First-principles data

Q: What does HSE06@PBE give for a two-dimensional (2D) nanosheet of GeSe (germanium(II) selenide) (uniaxial strain of -0.8% in the sheet plane, transverse to the shortest primitive vector)?
A: The calculated direct band gap is 3.145 eV.

Q: What does LDA give for rock-salt AgCl (Fm-3m)?
A: The calculated direct band gap is 2.972 eV.
In the lab, it shows a smallest direct gap of 5.15 eV (single crystal, direct transition at zone centre).

Q: What does PBE+D3(BJ) give for MgZn2O3 (P-3m1, #164)?
A: The calculated direct band gap is 1.972 eV.
As measured, MgZn2O3 (alloy, P63mc) has a band gap of 3.99 eV (film, optical transmission).

Q: What does r2SCAN give for ordered In0.5Ga1.5O3 (Cm, #8) (+3.6% (100) biaxial strain)?
A: The calculated direct band gap is 1.971 eV.
Measurements on In0.5Ga1.5O3 (alloy, monoclinic beta-Ga2O3 type (dominant), C2/m) find a band gap of 4.55 eV (film).

Q: What does PBE0 give for WMoS2Se2 (P-6m2) (at 4 GPa)?
A: The calculated direct band gap is 1.956 eV.
In experiments on WMoS2Se2 (alloy, P63/mmc), the optical gap is 1.74 eV (nanostructure, UV-Vis absorbance).

Task: estimate the PBE0@PBE result for YBi2O4Cl (P4/mmm, #123) (biaxially strained by +2.25% in the (110) plane, cell otherwise fixed).
Answer: calculated direct band gap 3.489 eV

Q: What does PBE give for GaInO3 (R32, #155)?
A: The calculated direct band gap is 1.872 eV.
As measured, GaInO3 (β-Ga2O3 type, C2/m) has a band gap of 3.3 eV (approximate).

Task: estimate the HSE06@PBE result for ordered Sn0.5Si0.5O2 (R-3m, #166).
Answer: calculated direct band gap 3.506 eV

Task: estimate the PBE0@PBE result for RbSbF6 (rubidium hexafluoroantimonate) (R-3, #148).
Answer: calculated direct band gap 8.275 eV

Task: estimate the HSE06@PBE result for rock-salt magnesium monosulfide (Fm-3m, #225) (biaxially strained by +2.25% in the (111) plane, cell otherwise fixed).
Answer: calculated direct band gap 4.449 eV

Task: estimate the PBE result for Sn2ZrTiO6 (Amm2).
Answer: calculated direct band gap 2.092 eV

Q: What does PBE give for InBPAs (R3m, #160) (remark: doubtful: the gap is so narrow that the bands may be crossed or inverted)?
A: The calculated direct band gap is 0.019 eV.